Calculated properties

When In5P3Sb2 in I-4m2 is calculated with hybrid DFT (HSE06), the theoretical energy band gap is 0.54 eV.
When Cs2Te3 in Cmc21, orthorhombic is calculated with LAK, the theoretical energy band gap is 0.92 eV.
We ran HSE06@PBE on rock-salt NaH and found that its theoretical energy band gap is 4.86 eV.
When kalsilite (AlKSiO4) in P63, hexagonal (ε_biax = -2% in the (0001) plane) is calculated with DFT (PBE), the theoretical energy band gap is 4.81 eV.
We ran HSE06@PBE on Zn8S5Se3 in P3m1, trigonal (ε_biax = -1% in the (0001) plane) and found that its theoretical energy band gap is 2.50 eV.
We ran B3LYP on Sc2Ge2Te5 in P-3m1, trigonal and found that its theoretical energy band gap is 1.56 eV.
In the lab, AlGa2N3 (alloy, P63mc) shows a band gap of 4.09 eV (film, photoluminescence peak). When AlGa2N3 in P63mc, hexagonal is calculated with GW (G₀W₀@PBEsol), the theoretical energy band gap is 3.86 eV.
When Al3BiO6 in R3, rhombohedral is calculated with PW91, the theoretical energy band gap is 2.74 eV.